Computed values

With DFT-PBEsol, we obtain for a (111) thin film of Cr (thickness: approx. 11 Å) a lattice constant a of 3.981 Å, a mean distance to the nearest neighbour of 2.325 Å and a height between the outermost atoms of 10.11 Å.

With DFT-PBEsol, we obtain for the point defect Ti_{Sc} (site 1 of 2) in ordered Sc0.6In0.4N in #166 (x_Ti = 16.7%) a lattice constant a of 3.196 Å, a lattice constant c of 39.05 Å, a mean distance from the doped site to its 6 nearest neighbours of 2.184 Å and a change in volume per atom of -1.918 %.

Calculations on ordered Si2.25Ge0.75N4 in #1 with DFT (LDA) yield a lattice constant a of 5.676 Å, a lattice constant b of 7.837 Å and a lattice constant c of 7.855 Å.

When Rb2PdC2 (P-3m1) is measured, a = 5.357, c = 5.289 Å (298 K, neutron powder diffraction). Calculations on Rb2PdC2 in #164 with DFT-PBEsol yield a lattice constant a of 5.338 Å, a lattice constant c of 5.235 Å, a density of 3.874 g/cm³, a mean distance to the nearest neighbour of 2.155 Å and a mean distance from Pd to its 2 nearest neighbours of 1.981 Å.

Experiment gives ZnSe2 (Pa-3) a = 6.29 Å (pyrite, synthesized under high pressure). Calculations on pyrite-type ZnSe2 in Pa-3 with DFT-PBEsol yield a lattice constant a of 6.244 Å.

Calculations on PbGe7 in #25 with DFT-r2SCAN yield a lattice constant a of 4.111 Å, a lattice constant b of 8.257 Å and a lattice constant c of 5.864 Å.

With DFT-r2SCAN, we obtain for the point defect Sb_{Pb} in Sn2PbSi in #11 (site fraction 1/8) a lattice constant a of 7.859 Å, a lattice constant b of 4.485 Å, a lattice constant c of 7.849 Å, a mean distance from the doped site to its 4 nearest neighbours of 2.836 Å and a change in volume per atom of 0.199 %.

With DFT-PBEsol, we obtain for PbCdTe2 in #166 a lattice constant a of 4.406 Å and a lattice constant c of 21.48 Å.

Calculations on the point defect Cd_{Ag} (site 3 of 3) in Ag3Cu3Sn2 in #6 (site fraction 1/12) with DFT-PBEsol yield a lattice constant a of 4.913 Å, a lattice constant b of 4.429 Å, a lattice constant c of 5.976 Å, a mean distance from the doped site to its 12 nearest neighbours of 2.912 Å and a change in volume per atom of 0.867 %.

Calculations on the point defect Mn_{Ta} in TaMoC2 in #187 (site fraction 1/9) with DFT (LDA) yield a lattice constant a of 2.912 Å, a lattice constant c of 5.610 Å, a mean distance from the doped site to its 6 nearest neighbours of 2.166 Å and a change in volume per atom of -1.684 %.

With DFT-PBE, we obtain for MgCdSSe in P3m1 a lattice constant a of 4.210 Å, a lattice constant c of 6.868 Å, a density of 3.903 g/cm³, a mean distance to the nearest neighbour of 2.553 Å and a shortest distance between two atoms of 2.518 Å.

Calculations on the point defect Ge_{B} in a sheet of BN (site fraction 1/16) with DFT-r2SCAN yield a lattice constant a of 2.514 Å, a height between the outermost atoms of 1.436 Å, a mean distance from the doped site to its 3 nearest neighbours of 1.810 Å and a change in area per atom of 0.957 %.